TiWAl₂ (I4/mmm) | EAM (force field) | lowest Γ-point phonon frequency excluding acoustic modes (imaginary reported as negative): 118.2 cm-1
NaScF₄ (sodium scandium tetrafluoride) (Cmmm), 1 GPa | DFT (PBEsol) | length of lattice vector a: 6.964 Å | unit-cell edge length b: 7.167 Å | cell parameter along the c axis: 3.259 Å | mass density: 2.939 g cm⁻³ | ⟨dNN⟩: 2.040 Å | average Na-site bond length (6 nearest neighbors): 2.257 Å
ordered Sn₀.₂Si₀.₈ (R3m), (0001)-plane biaxial strain: +2.4% | HSE06 hybrid DFT | theoretical lowest direct band-gap energy E_dir: 0.680 eV
Sr₂ZrSnO₆ (Amm2) | DFT (PBEsol) | mass density: 5.806 g cm⁻³ | ⟨dNN⟩: 2.205 Å | length of lattice vector a: 4.117 Å | unit-cell edge length b: 8.176 Å | cell parameter along the c axis: 8.176 Å | average Sr-site bond length (4 nearest neighbors): 2.881 Å
α-lead(IV) oxide (Pbcn) | DFT-LDA (remark: doubtful: it relaxed to a cell whose proportions differ from the given one's by over 8%; without LO-TO splitting) | highest phonon wavenumber at q = 0 (without LO–TO splitting): 590 cm-1; vs lab value: PbO2 (P42/mnm): highest zone-centre phonon = 653 cm⁻¹ (Raman)
MoAl₂ (P4/mmm), (001)-plane biaxial strain: -0.75% | r2SCAN meta-GGA | theoretical energy band gap: 0.00 eV; vs lab value: unstrained MoAl2 (phase not stated): band gap = 0 eV (metallic, no gap)
YCuZn (Imm2) | PET-OMat-S (machine-learned potential) | volume per atom: 19.0 Å³/atom
Sc₂Se₂Te, free-standing 2D crystal | DFT (PBE) | ⟨dNN⟩: 2.751 Å | out-of-plane distance between the outermost atoms: 6.468 Å | length of lattice vector a: 3.946 Å | average Sc-site bond length (6 nearest neighbors): 2.798 Å
Ga₄PAsSb₂ (R3m) | DFT (PBE) | volume per atom: 26.1 Å³/atom
Ba2InNbO6 (P4/mmm) | DFT (PBEsol) | bulk modulus B0: 148 GPa
TiTa₇Al₂C₆ (P3m1), (0001)-plane biaxial strain: -0.5% | PET-OMAD-S (machine-learned potential) | volume per atom: 12.4 Å³/atom
InGaAlSb₃ (P3m1) | DFT (PBE) | bulk modulus B0: 42 GPa
CdS (cadmium sulphide) (P6₃mc), +2.4% [11-20]/[1-100] shear strain | DFT (PBE) | hole effective mass (harmonic mean over directions): 0.329 mₑ | strain energy Es: 0.809 meV atom⁻¹ | shearing stress: 0.407 GPa; vs lab value: unstrained CdS (wurtzite, zincblende): hole mass = 0.8 m_e (300 K)
monoclinic tungsten diphosphide, -1.6% strain applied along the [010] axis | DFT (PBEsol) | distance from phosphorus to the furthest atom in its first coordination sphere: 2.788 Å | mean transverse normal strain: 0.308 %
FePb2TaO6 (Fm-3m) | LDA+U (remark: not the ground state) | maximum site-projected spin moment: 4.197 Bohr magnetons; vs lab value: FePb2TaO6 (alloy, R3m): ordered moment = 3.08 μB (for Fe, 10 K, neutron powder diffraction)
Cd₆STe₅ (P-4m2) | PET-MAD-S 1.6 (machine-learned potential) | volume per atom: 33.4 Å³/atom
Ge₂Si (I-4m2), (110)-plane biaxial strain: +2% | r2SCAN meta-GGA (remark: without LO-TO splitting) | highest phonon wavenumber at q = 0 (without LO–TO splitting): 397 cm-1
Cs₂LiSbI₆ (Fm-3m), +1.5% (001) biaxial strain, out-of-plane dimension fixed | DFT (PBEsol) | conduction-band effective mass: 0.34 mₑ
ordered GaP₀.₅As₀.₅ (Cm), (100)-plane biaxial strain: -1% | DFT-LDA (remark: doubtful) | conduction-band effective mass: 0.07 mₑ
LiCu₃Al₄O₈ (C2) | rigid-ion Morse (force field) (remark: without LO-TO splitting) | highest phonon wavenumber at q = 0 (without LO–TO splitting): 890 cm-1
CuVTeSe (Pmm2) | PBE+U | DOS within ~0.2 eV of EF: 0.135 states/eV per atom | spin polarization around the Fermi energy: 97.35 % | maximum site-projected spin moment: 2.080 Bohr magnetons
Se5S (P1), +2% uniaxial strain along [001], other dimensions held | rev-vdW-DF2 | hole effective mass (harmonic mean over directions): 0.325 mₑ | strain energy Es: 2.215 meV atom⁻¹ | uniaxial stress (tension positive): 1.479 GPa
ordered Ta₁.₅Nb₀.₅O₅ (Pm), 15 GPa | DFT (PBE) | conduction-band effective mass: 0.52 mₑ
cubic cadmium telluride (F-43m) | TPSS | volume per atom: 36.1 Å³/atom; vs lab value: volume = 34.01 Å³/atom (diffraction)